Simulation summary

Within GLLB-SC, β-FeSi2 is found to have a hole effective mass (harmonic mean over directions) of 0.247 mₑ. In experiments on it, the hole mass is 0.9 m_e (multi-band fit to Udono's measured conductivity).

tetragonal Lu4Pd5In [#123] was studied in DFT (PBEsol), where its cell volume per atom equals 19.0 Å3/atom.

Within hybrid DFT (HSE06), antiperovskite Ca3SnO (-1.5% (110) biaxial strain) is found to have a calculated min. direct gap of 0.324 eV, a strain energy of 5.172 meV atom⁻¹ and an avg. in-plane stress (+ = tension) of -2.345 GPa.

Within DFT-LDA, triclinic C22H12S4 [#2] (remark: doubtful: the cell isn't fully relaxed) is found to have a calculated VBM–CBM gap of 1.42 eV.

Within DFT (PBEsol), rhombohedral Sr3Sb2O8 [#166] (+2% biaxial strain parallel to (0001), zero out-of-plane strain) is found to have an electron band mass of 0.36 mₑ.

rhombohedral As4S3 [#166] was studied in rev-vdW-DF2 (remark: doubtful: it relaxed to a cell whose proportions differ from the given one's by over 8%), where its cell volume per atom equals 20.9 Å3/atom. Experimentally, As4S3 (Pnma) has a volume of 26.08 Å³/atom (diffraction).

monoclinic ordered SbGaS0.5Se2.5 [#8] (uniaxial strain ∥ [001]: -1.5%) was studied in HSE06+D3, where its cell volume per atom equals 24.3 Å3/atom.

Within DFT-LDA, delta-TaN is found to have an electronic DOS in a window of about ±0.2 eV centered on the Fermi energy of 0.403 states/eV per atom.

Within DFT (r2SCAN), triclinic BaSc2Te4O12 [#2] (uniaxial strain ∥ [100]: -1.2%) is found to have a distance from scandium to the furthest atom in its first coordination sphere of 2.207 angstrom and a mean transverse normal strain of 0.572 %.

Within DFT (PBEsol), Sn4PbAs2 [P1] is found to have an electronic DOS in a window of about ±0.4 eV centered on the Fermi energy of 0.276 states/eV per atom.

orthorhombic TaPt2Pd [#59] was studied in vdW-DF, where its electronic DOS in a window of about ±0.2 eV centered on the Fermi energy equals 0.449 states/eV per atom.

tetragonal Ni2CuAl [#123] was studied in hybrid DFT (HSE06), where its incompressibility equals 175 GPa.

Within PBEsol+DMFT, trigonal NbWCo10 [#149] (at 1.5 GPa) is found to have a largest lasting magnetic moment of any d shell in the paramagnetic regime of 0.475 μB, a maximum short-time (τ = 0) d-shell moment of 1.733 μB and a quasiparticle mass renormalization of 1.685.

NaLi2AcP2 [P-3m1] (+1.6% uniaxial strain along [0001]) was studied in DFT (r2SCAN), where its cell volume per atom equals 20.4 Å3/atom.

C10HgMn2O10 [P-1] was studied in DFT-LDA, where its calculated min. direct gap equals 2.897 eV.

Within HSE06+BSE, Mg2SnS4 [I-42m] (+3.6% biaxial strain in the (100) plane, other dimensions held) is found to have a ground-state direct-exciton binding energy of 0.763 eV, a lowest bright exciton energy of 2.838 eV and a 589 nm refractive index with excitonic contributions included of 2.317.

Within DFT (r2SCAN), Hf2Co3NiSi4 [P-4m2] is found to have a magnetic moment per atom of 0.13 Bohr magnetons per atom.

Within DFT (r2SCAN), orthorhombic TiNb6In [#38] (at 3 GPa) is found to have a calculated VBM–CBM gap of 0.00 eV.

CoCu6 [C2/m] was studied in DFT (PBEsol), where its a-axis length equals 8.336 angstrom, its cell parameter along the b axis equals 2.483 angstrom, its cell parameter along the c axis equals 7.600 angstrom, its calculated density equals 9.349 g cm⁻³, its mean nearest-neighbour (NN) spacing equals 2.483 angstrom and its lattice parameter β (conventional cell) equals 96.25 degrees.

Within DFT (r2SCAN), rhombohedral Ga3Al4P6N [#160] is found to have a calculated density of 3.206 g cm⁻³, a mean nearest-neighbour (NN) spacing of 2.275 angstrom, an a-axis length of 3.782 angstrom, a cell parameter along the c axis of 64.83 angstrom and an average N-site bond length (4 nearest neighbors) of 2.173 angstrom.

monoclinic AuZn5 [#11] (-0.75% (010) biaxial strain) was studied in DFT (r2SCAN), where its calculated VBM–CBM gap equals 0.00 eV.

Within DFT (r2SCAN), orthorhombic TaVMo [#74] is found to have an electronic DOS in a window of about ±0.2 eV centered on the Fermi energy of 0.447 states/eV per atom.

Within DFT (r2SCAN), orthorhombic VPd2Au [#63] (remark: not the ground state) is found to have a calculated density of 12.52 g cm⁻³, a mean nearest-neighbour (NN) spacing of 2.729 angstrom, an a-axis length of 5.601 angstrom, a cell parameter along the b axis of 9.545 angstrom, a cell parameter along the c axis of 4.571 angstrom and a minimum Au–neighbor distance d_min of 2.743 angstrom.

monoclinic Sc4GeAsTe2 [#10] was studied in hybrid DFT (HSE06), where its electronic DOS in a window of about ±0.2 eV centered on the Fermi energy equals 0.277 states/eV per atom, its modulus of rigidity (Hill average) equals 50.75 GPa, its aggregate Young's modulus Y (VRH) equals 124.8 GPa, its Voigt-Reuss-Hill Poisson ratio ν_VRH equals 0.230, its polycrystalline longitudinal elastic wave velocity v_l equals 5.240 km/s and its S-wave velocity of the polycrystalline material equals 3.103 km/s.

Within GFN1-xTB (tight binding), trigonal WNb2S4Se2 [#156] (+4.5% (0001) biaxial strain) (remark: doubtful: it relaxed to a cell whose proportions differ from the given one's by over 8%) is found to have a cell volume per atom of 18.7 Å3/atom.

cubic ScNiZnAl [#216] was studied in hybrid DFT (HSE06), where its cell volume per atom equals 14.8 Å3/atom.

Within DFT (PBEsol), tetragonal AgCu2GaTe4 [#121] (+2% (001) biaxial strain) is found to have an electronic DOS in a window of about ±0.2 eV centered on the Fermi energy of 0.565 states/eV per atom, a strain energy of 2.903 meV atom⁻¹ and an avg. in-plane stress (+ = tension) of 0.947 GPa.

Within DFT (r2SCAN), orthorhombic MgB4 [#62] (+3.6% biaxial strain parallel to (001), zero out-of-plane strain) (remark: doubtful: the gap is so narrow that the bands may be inverted) is found to have a hole effective mass (harmonic mean over directions) of 0.159 mₑ.

Within DFT (r2SCAN), orthorhombic Pb3O4 [#55] is found to have a cell volume per atom of 17.0 Å3/atom. In experiments on Pb3O4 (P42/mbc), the volume is 18.20 Å³/atom (293 K, diffraction).

Within DFT (PBEsol), rhombohedral KLi2LaCl6 [#146] is found to have a calculated min. direct gap of 4.520 eV.

rhombohedral Rb2InBiCl6 [#146] was studied in hybrid DFT (HSE06), where its calculated VBM–CBM gap equals 2.98 eV.

hexagonal Ir7Ge3Si [#187] was studied in r2SCAN+D3(BJ)-ATM, where its electronic DOS in a window of about ±0.4 eV centered on the Fermi energy equals 0.496 states/eV per atom.